Compound & Symmetry & Case & lab value & Theory & Volume [Å³ per atom] \\
\hline
Ta$_2$IrAl$_5$ & C2/m & - & - & r2SCAN meta-GGA & 15.7 \\
WRu$_2$Ni$_3$Al$_4$ & P4mm & [110] axis strained uniaxially by +3% & - & PET-OMat-S (machine-learned potential) & 13.2 \\
Cs2NaNF6 & Fm-3m & at 3 GPa & - & r2SCAN meta-GGA & 14.8 \\
Cs$_3$TaSeTe$_3$ & R3m & - & - & r2SCAN meta-GGA & 47.7 \\
silicon ditelluride & Pa$\bar{3}$ & [111] axis strained uniaxially by +0.8% & - & HSE06 hybrid DFT & 25.4 \\
Al2SSeTe & Cm & - & - & vdW-DF2 & 28.7 \\
B$_5$P$_2$Bi$_2$Sb & R3m & biaxially strained by -1.2% in the (11$\bar{2}$0) plane & - & r2SCAN meta-GGA & 16.1 \\
YTiPt$_6$ & P4/mmm & - & - & HISS & 15.8 \\
BaRu$_2$SiP & I4mm & - & - & DFT (PBEsol) & 19.3 \\
C$_4$H$_4$Cl$_2$HgN$_2$O & P2$_1$/c & external pressure of 1.5 GPa & C4H4Cl2HgN2O (P21/c) at ambient pressure: volume 13.60 Å³/atom (295 K, diffraction) & r²SCAN+D3(BJ) & 12.1 \\
SnTiSe4 & P-42c & at 3 GPa & - & DFT (PBEsol) & 25.2 \\
W$_4$Te$_7$Se & Cm & - & - & r²SCAN+rVV10 & 25.2 \\
Ba9Ge4O & I4/m & +0.5% uniaxial strain along [001] & - & HSE06 hybrid DFT & 36.4 \\
CaFe3O4 & Pm-3m & spins parallel & - & r2SCAN meta-GGA & 10.7 \\
indium(I) chloride & Fm$\bar{3}$m & - & InCl (P213): volume 29.56 Å³/atom (diffraction) & PET-MAD-S 1.6 (machine-learned potential) & 32.3 \\
BaAlO$_3$ & Pm$\bar{3}$m & - & - & r²SCAN-L & 12.0 \\